DFT results

fcc platinum, at 5 GPa by PET-OMAD-S (machine-learned potential) => mean atomic volume 15 A^3/atom [measured: Pt (Fm-3m) at ambient pressure: volume 15.08 Å³/atom (diffraction)]
cubic NiMoWTi in F-43m by EAM (force field) => mean atomic volume 15 A^3/atom
GaAl2AsP2 in P3m1 by GGA-PBEsol => orientationally averaged refractive index in the long-wavelength limit 3.095
orthorhombic MoTaN₂ in Imm2 by r²SCAN => mean density of states in a window of roughly ±0.2 eV centred on EF 0.339 states/eV per atom, ⟨vF⟩ 4.982 10⁵ m/s
TiSi3C4 in P-4m2, +1% biaxial strain in the (001) plane by GGA-PBEsol => longitudinal wave velocity of the polycrystalline aggregate 9.859 km s⁻¹, transverse wave speed cT in a polycrystalline solid 5.409 km s⁻¹, Debye temperature (elastic) 805.0 K
B1 strontia, +1% biaxial strain in the (111) plane, other dimensions held by GW (G₀W₀@PBE) => theoretical lowest direct band-gap energy E_dir 5.020 eV [measured: unstrained SrO (NaCl type, Fm-3m): smallest direct gap 5.79 eV (single crystal, 2 K, direct gap at X point)]
tetragonal PtRh in P4/mmm by PET-OMAD-S (machine-learned potential) => transverse wave speed cT in a polycrystalline solid 2.700 km s⁻¹, Debye temperature (elastic) 371.0 K
cubic titanium monocarbide, -0.8% biaxial strain in the (110) plane by PET-OMAD-S (machine-learned potential) => mean atomic volume 10 A^3/atom [measured: unstrained TiC (Fm-3m): volume 10.13 Å³/atom (diffraction)]